Simulation summary

| Crystal | Symmetry | Case | Method | Remark | Result | measured |
|---|---|---|---|---|---|---|
| CaMnSe3 | I4/m | -0.75% biaxial strain in the (110) plane | PBE | not the ground state; doubtful: the cell's symmetry or starting geometry may have kept it from a lower structure | mean distance to the nearest neighbour 2.614 Å; shortest distance from Mn to its first shell of neighbours 2.393 Å; longest distance from Mn to its first shell of neighbours 2.411 Å | - |
| Cr3TlB4 | Pmmm | - | PBEsol | - | net moment 0.10 μB/atom | - |
| yavapaiite-type MoBaP₂O₈ | - | - | MACE-MPA-0 (machine-learned potential) | - | volume 15.0 Å³/atom | volume = 14.06 Å³/atom (diffraction) |
| SnGd₃C | Pm3̄m, #221 | - | PBE | - | net moment 4.29 μB/atom | - |
| PbCsClBr₂ | P4/mmm, #123 | at p = 2 GPa | WC | - | volume 36.6 Å³/atom | - |
| BaAl2SnO6 | R32 | at 4.5 GPa | PBEsol | doubtful: the gap is so narrow that the bands may be inverted | mean electron mass 0.17 m_e | - |
| Nb₅HfCN₅ | P3m1, #156 | - | TPSS | doubtful: it includes the strain energy of another functional's geometry | energy of formation -1.14 eV/atom | - |
| InScSe₂Te | R3m, #160 | - | r²SCAN+rVV10 | doubtful: it includes the strain energy of another functional's geometry | energy of formation -1.13 eV/atom | - |
| HgY | Pm3̄m, #221 | - | RPBE | - | volume 26.8 Å³/atom | volume = 24.92 Å³/atom (diffraction) |
| PbCl2 | - | sheet | HSE03 | - | calculated smallest direct gap 4.477 eV | - |
| InGaAlAs3 | P3m1 | - | PBE | - | lattice constant a 4.162 Å; lattice constant c 10.22 Å; density 4.724 g/cm³; mean distance to the nearest neighbour 2.512 Å; shortest distance from Al to its first shell of neighbours 2.468 Å; longest distance from Al to its first shell of neighbours 2.524 Å | - |
| MoTe2 | - | sheet, +1.2% uniaxial strain along a shortest lattice vector | LDA | - | calculated band gap 1.17 eV | - |
| W₃NbTe₈ | Pm, #6 | - | r²SCAN+D3(BJ) | - | volume 25.7 Å³/atom | - |
| V₃HfO₈ | C2/m, #12 | - | PBEsol | - | volume 10.5 Å³/atom | - |
| NbMo | Cmmm | +3% biaxial strain in the (100) plane, other dimensions held | PET-OMat-S (machine-learned potential) | - | energy relative to the unstrained cell 42.70 meV/atom; mean in-plane stress, positive in tension 12.62 GPa | - |
| ordered Sn₀.₅Ge₀.₅Te₂ | Cmmm, #65 | - | PBEsol | - | calculated band gap 0.00 eV | - |